Calculated properties

Q: What does PBEsol+U give for ZrTiSe₄ (space group P4̄m2, #115)?
A: The calculated minimum direct band gap is 0.291 eV.

Task: estimate the PET-MAD-S 1.6+D3(BJ) (machine-learned potential) result for InSbSe₂Te (space group R3m, #160).
Answer: Hill shear modulus 16.70 GPa, Hill-averaged Young's modulus 43.61 GPa, c11 76.20 GPa, c12 34.77 GPa, c13 21.43 GPa and c33 45.28 GPa

Task: estimate the GGA-PBEsol result for gold(I) bromide (space group F4̄3m, #216).
Answer: ρ 8.108 g/cm3, average nearest-neighbor distance 2.641 Å, a-axis lattice constant 6.098 Å and average distance from the Au site to its 4 nearest neighbors 2.641 Å
As measured, AuBr (phase not stated) has a density of 7.9 g/cm³.

Task: estimate the r2SCAN+D3(BJ) result for gray selenium.
Answer: ΔE (vs. C2/m phase) -192.5 meV atom⁻¹

Q: What does r2SCAN+rVV10 give for rock-salt TiN (space group Fm-3m)?
A: The atomic volume is 9.5 Å³/atom.
Measurements on it find a volume of 9.51 Å³/atom (diffraction).

Task: estimate the LDA result for lead zirconate (space group Amm2, #38) (-1.6% biaxial strain parallel to (010)).
Answer: atomic volume 13.8 Å³/atom
As measured, unstrained PbZrO3 (Amm2) has a volume of 14.36 Å³/atom (diffraction).

Q: What does RPBE give for Hf3NbO8 (space group I-42m) (remark: doubtful)?
A: The near-Fermi-level density of states (DOS, window half-width ≈ 0.4 eV) is 0.339 states/eV per atom.

Task: estimate the GGA-PBE result for α-diniobium carbide (space group Pnma, #62).
Answer: near-Fermi-level density of states (DOS, window half-width ≈ 0.4 eV) 0.441 states/eV per atom